First-principles data

Task: estimate the HSE12s result for argon (Ar) (P6_3/mmc) (under 3 GPa pressure).
Answer: calculated lowest direct band-gap energy E_dir 10.98 eV
Measurements on Ar (Fm-3m) at ambient pressure find a band gap of 14.15 eV.